Q: What does AM05 give for trigonal Ag1 Ga2 Pt2 (P-3m1) (remark: without LO-TO splitting)?
A: The maximum zone-center phonon frequency (no LO-TO splitting) is 218 cm^-1.

Task: estimate the r²SCAN result for C15 NdPt2.
Answer: heat of formation -1.10 eV atom⁻¹
Measurements on NdPt2 (Fd-3m) find a formation enthalpy of -293.8 kJ/mol (powder, direct synthesis calorimetry).

Task: estimate the HSE result for orthorhombic Cd2 O3 Sr1 (Immm) (lattice fixed to that of SrZn2O3).
Answer: calculated minimum vertical band gap 2.736 eV

Q: What does r²SCAN give for rhombohedral Ag1 Ga1 S2 (R-3m)?
A: The lowest zone-center optical phonon frequency (negative if imaginary) is 54.56 cm^-1, the relative permittivity εr (electronic contribution, averaged over directions) is 7.360 and the polarization-averaged long-wavelength refractive index is 2.713.
Experiment gives Ag1 Ga1 S2 (chalcopyrite, I-42d) an electronic permittivity of 5.7 and a refractive index of 2.4.

Task: estimate the DD-RSH-CAM result for monoclinic Cl6 Cs1 Li4 Rb1 (C2/m).
Answer: calculated minimum vertical band gap 8.740 eV

Q: What does GGA-PBEsol give for CdHgSe2 (P3m1) (2 + 2 superlattice)?
A: The cell volume per atom is 28.5 A^3/atom.

Task: estimate the HISS result for SnGe3SeTe3 (Pm) (-1% biaxial strain in the (001) plane).
Answer: calculated band-gap energy 0.56 eV

Task: estimate the PET-MAD-S 1.6 (machine-learned potential) result for TiAuInGa (Pmmm).
Answer: cell volume per atom 17.6 A^3/atom

Q: What does CHGNet 0.3.0+D3(BJ) (machine-learned potential) give for 2H-SnS2?
A: The cell volume per atom is 22.5 A^3/atom.

Q: What does LC-ωPBE give for trigonal Al1 Ga4 N6 Sc1 (P3m1)?
A: The calculated band-gap energy is 8.88 eV.

Task: estimate the r2SCAN+D3(BJ) result for Sr3CaSiGeO8 (C2).
Answer: mixing energy relative to Sr4SiGeO8 and Ca4SiGeO8 in the F222 structure 9.085 meV per atom

Task: estimate the r2SCAN0 result for Sr2Y2NaAgSe6 (Amm2).
Answer: calculated minimum vertical band gap 3.490 eV

Q: What does r²SCAN give for KBiS2 (P-3m1)?
A: The cell volume per atom is 27.6 A^3/atom.
In experiments on KBiS2 (R-3m), the volume is 27.18 Å³/atom (293 K, diffraction).

Task: estimate the PET-OMat-S (machine-learned potential) result for hexagonal As1 Mo3 P2 (P-62c).
Answer: transverse elastic wave velocity in the polycrystal 4.097 km s⁻¹ and θD from elastic constants 546.7 K

Q: What does GGA-PBEsol give for Cd4MgSe5 (R-3m)?
A: The electronic density of states near the Fermi level (within about 0.2 eV) is 0.203 states/eV per atom, the Hill-averaged shear modulus GH is 33.44 GPa, the aggregate Young's modulus Y (VRH) is 86.52 GPa, the C11 is 113.1 GPa, the C12 is 46.34 GPa and the C13 is 50.13 GPa.

Task: estimate the r²SCAN result for cubic Mg1 Po1 (F-43m).
Answer: cell volume per atom 36.9 A^3/atom

Task: estimate the PET-MAD-S 1.6 (machine-learned potential) result for monoclinic Ir1 Pt10 Rh1 (C2/m) ((001) plane strained biaxially by +3%).
Answer: lowest zone-center optical phonon frequency (negative if imaginary) 78.00 cm^-1

Q: What does r²SCAN give for trigonal Ca3 S1 Se2 (P-3m1) (under 0.5 GPa pressure)?
A: The volume strain εV is -0.875 %.

Task: estimate the r²SCAN result for trigonal Ni2 Pt3 Ru1 (P3m1).
Answer: heat of formation 0.06 eV atom⁻¹

Q: What does HSE give for orthorhombic Al1 Co4 Ga2 Ge1 (Pmmm) (remark: doubtful)?
A: The heat of formation is -0.21 eV atom⁻¹.

Q: What does GGA-PBEsol give for hexagonal Ba2 Rh1 (P6_3mc)?
A: The lowest zone-center optical phonon frequency (negative if imaginary) is 12.72 cm^-1, the phonon contribution to the basal-plane electrical resistivity at 300 K is 53.58 micro-ohm cm, the e-ph resistivity at 300 K (I ∥ c) is 39.07 micro-ohm cm, the λep is 0.311 and the conduction-electron mean free path at 300 K is 5.933 nm.

Q: What does PET-MAD-S 1.6 (machine-learned potential) give for tetragonal Cs1 Hg1 Li1 S2 (I-4m2) (remark: without LO-TO splitting)?
A: The maximum zone-center phonon frequency (no LO-TO splitting) is 287 cm^-1.

Task: estimate the HSEsol result for rhombohedral NiF3 (R-3c).
Answer: largest on-site spin moment 1.082 μB

Q: What does GGA-PBEsol give for MgZn2S2Se (Imm2) (on the lattice of CdZn2S2Se)?
A: The calculated minimum vertical band gap is 1.873 eV.

Q: What does r²SCAN give for Ti2MoAlN2 (Imm2) (at 8 GPa)?
A: The lattice parameter a is 4.096 Å, the unit cell dimension b is 4.112 Å, the unit-cell edge length c is 8.222 Å, the crystal density is 5.917 g/cc, the mean NN distance is 1.996 Å and the shortest Ti–neighbor distance in the first coordination shell is 2.019 Å.

Task: estimate the r²SCAN result for CsAg2RhF6 (R-3) (+1.6% uniaxial strain along [11-20]).
Answer: static dielectric constant ε0 6.5

Task: estimate the HSE result for orthorhombic Al1 Ga2 Y6 Zn3 (Immm).
Answer: electronic density of states near the Fermi level (within about 0.4 eV) 0.472 states/eV per atom

Q: What does r²SCAN give for Al4PAs3 (P3m1)?
A: The orientationally averaged effective hole mass (harmonic average) is 0.355 m_e.

Q: What does r2SCAN+D4 give for K2NiF4-type Ca2SiO4 (I4/mmm) ((100) plane strained biaxially by +1%)?
A: The static dielectric constant ε0 is 15.2.

Task: estimate the r2SCAN+rVV10 result for FeZn2Cu (P4/mmm).
Answer: cell volume per atom 12.4 A^3/atom

Task: estimate the r²SCAN result for orthorhombic In1 N3 Sc2 (Immm) (under 5 GPa pressure).
Answer: lowest zone-center optical phonon frequency (negative if imaginary) 148.7 cm^-1, direction-averaged lattice contribution to the thermal conductivity at 300 K 18.99 W/(m·K) and directionally averaged lattice thermal conductivity at 300 K without isotope scattering 19.01 W/(m·K)

Q: What does MN12-SX give for monoclinic ordered Hg0.5Zn0.5Se (Cm) (under 1 GPa pressure)?
A: The calculated band-gap energy is 0.88 eV.